Calculated properties

| Formula | Symmetry | Case | experiment | Theory | Remark | Top optical phonon [cm-1] |
|---|---|---|---|---|---|---|
| O3 Pd1 Sr2 | Immm | - | - | DFT (PBEsol) | without LO-TO splitting | 648 |
| rubidium hexaiodotellurate (Rb<sub>2</sub>TeI<sub>6</sub>) | Fm-3m | - | - | revPBE+D3(BJ) | without LO-TO splitting | 163 |
| Pd1 Pt1 W6 | P4/mmm | - | - | PET-OMat-S (machine-learned potential) | without LO-TO splitting | 192 |
| vanadium nitride (VN) | Fm-3m | - | - | DFT (PBEsol) | without LO-TO splitting | 392 |
| Pb4 S1 Se4 Zn1 | I4mm | - | - | PET-MAD-S 1.6 (machine-learned potential) | without LO-TO splitting | 232 |
| BiInSe2Te | R3m | - | - | PET-OMAD-S+D3(BJ) (machine-learned potential) | without LO-TO splitting | 170 |
| germanium-III | - | +2.4% uniaxial strain along [110] | unstrained Ge (diamond, Fd-3m): highest zone-centre phonon = 300.7 cm⁻¹ (single crystal, 298 K, Raman scattering) | GFN1-xTB (tight binding) | without LO-TO splitting | 209 |
| ZrSiN2O | Cc | - | - | DFT-LDA | without LO-TO splitting | 1022 |
| ordered Sc<sub>0.5</sub>Al<sub>0.5</sub>N | P-6m2 | on the lattice of InAlN2 | - | MACE-MPA-0 (machine-learned potential) | without LO-TO splitting | 514 |
| InGa2As3 | Imm2 | +4.5% uniaxial strain along [001], other dimensions held | - | GFN1-xTB (tight binding) | without LO-TO splitting | 231 |
| Cu1 Pb2 Zr1 | P4/nmm | - | - | PET-OMat-S (machine-learned potential) | without LO-TO splitting | 156 |
| rock-salt TiN | Fm-3m | - | - | SevenNet-l3i5 (machine-learned potential) | without LO-TO splitting | 486 |
| I1 In1 K1 P1 | R3m | - | - | PET-OMat-S (machine-learned potential) | without LO-TO splitting | 256 |
| As1 B1 In1 Sb1 | R3m | - | - | PET-MAD-S 1.6 (machine-learned potential) | without LO-TO splitting | 644 |
| Pt1 Rh1 | R-3m | +3.6% shear strain between [1-100] and [11-20] | - | DFT (PBEsol) | without LO-TO splitting | 232 |
| Na1 Sb1 Te2 | R-3m | - | - | CHGNet 0.3.0 (machine-learned potential) | without LO-TO splitting | 87 |
| Cd3 Hg3 Se2 Te4 | P3m1 | - | - | DFT (PBEsol) | without LO-TO splitting | 176 |
| HgZnTe2 | P-4m2 | on the lattice of CdZnTe2 | - | revPBE+D3(BJ) | without LO-TO splitting | 187 |
| Hg1 Pb1 Te2 | R-3m | - | - | DFT (PBE) | without LO-TO splitting | 98 |
| Cd1 Hg2 S3 | Imm2 | - | - | Stillinger-Weber (force field) | without LO-TO splitting | 362 |
| ordered ZnS<sub>0.5</sub>Se<sub>0.5</sub> | P3m1 | +0.5% biaxial strain in the (0001) plane | - | r2SCAN meta-GGA | without LO-TO splitting | 300 |
| WMoO6 | P21 | - | - | SevenNet-l3i5 (machine-learned potential) | without LO-TO splitting | 946 |
| Pb7SeTe6 | C2/m | - | - | PET-OMat-S (machine-learned potential) | without LO-TO splitting | 112 |
| Cu1 Ga1 Pt1 | F-43m | on the lattice of PtCuNi | - | DFT (PBEsol) | without LO-TO splitting | 280 |
| Cr4 Cu1 S8 V1 | F-43m | - | - | SevenNet-l3i5 (machine-learned potential) | not the ground state; without LO-TO splitting | 368 |
| silicon carbide (SiC) | Imm2 | - | SiC (3-layer polytype, F-43m): highest zone-centre phonon = 795 cm⁻¹ (Raman) | PET-OMAD-S (machine-learned potential) | without LO-TO splitting | 904 |
| elpasolite dipotassium sodium hexafluoroaluminate | - | +2% biaxial strain in the (111) plane | unstrained K2NaAlF6 (Fm-3m): highest zone-centre phonon = 590 cm⁻¹ (infrared band) | r2SCAN meta-GGA | without LO-TO splitting | 579 |
| Pt5Co4Pd | P4/m | - | - | EAM (force field) | without LO-TO splitting | 230 |
| Mg1 Pb1 Se1 Te1 | P3m1 | - | - | MACE-MPA-0 (machine-learned potential) | without LO-TO splitting | 264 |
| As5 In6 P1 | P3m1 | -1.2% biaxial strain in the (0001) plane | - | GFN1-xTB (tight binding) | without LO-TO splitting | 340 |
| Ge5 Si1 | P3m1 | -1% biaxial strain in the (0001) plane | - | GFN1-xTB (tight binding) | without LO-TO splitting | 330 |
| B1 C1 Co2 Fe2 | Pm | - | - | PET-OMat-S (machine-learned potential) | without LO-TO splitting | 694 |